Benchmark for NaBa4Al2B8O18Cl3 (P42nm)

Volume
- calculated, DFT-r2SCAN: 13.95 Å³/atom
- measured: 13.74 Å³/atom (293 K, diffraction)